| compound | space group | system | method | remark | result | measured |
|---|---|---|---|---|---|---|
| SrLa2Sc2O7 | I4/mmm | - | DFT (r2SCAN) | - | E_f -3.65 eV atom⁻¹ | - |
| hexagonal GaTe | P63/mmc | - | rev-vdW-DF2 | - | volumetric mass density 5.30 g/cm³; formation energy ΔEcp relative to the most competing phases 7 meV per atom | GaTe (monoclinic, C2/m): density = 5.44 g/cm³ |
| monoclinic Sr2ZnWO6(011) | - | - | DFT (r2SCAN) | perhaps lowered by a distortion | surface energy per unit area 1.05 J/m² | - |
| LaMg3Al8(0001) | P3m1 | - | DFT (r2SCAN) | - | r²SCAN adsorption energy of OH -1.57 eV; r²SCAN ΔE_ads(Cl) -1.98 eV; r2SCAN adsorption energy of Cl relative to that of OH -0.404 eV | - |
| Ta2NbN | P4/nmm | - | DFT (r2SCAN) | - | bulk modulus B0 244 GPa | - |
| Ti4NbC3N2 | R-3m | - | DFT (r2SCAN) | - | volume per atom 10.1 Å³/atom | - |
| CrB-type LaGa(010) | - | - | DFT (r2SCAN) | - | surface energy per unit area 0.56 J/m² | - |
| CuP2 | P21/c | no spin | DFT (r2SCAN) | - | E_f -0.17 eV atom⁻¹ | CuP2 (P21/c): formation enthalpy = -121 kJ/mol (298 K) |
| Zr2NTe | P63/mmc | - | DFT (r2SCAN) | - | total magnetic moment per atom 0.00 Bohr magnetons per atom | - |
| pseudowollastonite-type SrGeO3 | - | - | hybrid DFT (HSE06) | - | volume per atom 16.1 Å³/atom | volume = 15.91 Å³/atom (293 K, diffraction) |
| L21 Ni2NbAl(331) | - | no spin | DFT (r2SCAN) | - | surface energy per unit area 2.23 J/m² | - |
| Sr3Bi2Te2S4 | R-3m | - | hybrid DFT (HSE06) | - | theoretical direct band gap 1.56 eV | - |
| LiNbO3-type MgTiO3 | R3c | - | DFT (r2SCAN) | - | bulk modulus B0 176 GPa | MgTiO3 (R-3): bulk modulus = 161 GPa (single crystal, high-pressure single-crystal X-ray diffraction) |
| Li6Bi2O7 | P2_1/c | - | DFT (r2SCAN) | with spin-orbit coupling | formation energy ΔEcp relative to the most competing phases 54 meV per atom | - |
| CdBe2Se3 | Fdd2 | Li at an interstitial site | the study of a defect in HSE06 (with r²SCAN's lattice and size correction) | - | HSE06 donor charge transition level below the conduction band minimum 0.23 eV; HSE06 defect acceptor level above the VBM 3.11 eV; HSE06 ionization energy of the deepest defect level, measured from the nearer band edge 0.23 eV | - |
| MgPd3 | I4/mmm | - | DFT (r2SCAN) | - | E_f -0.46 eV atom⁻¹ | - |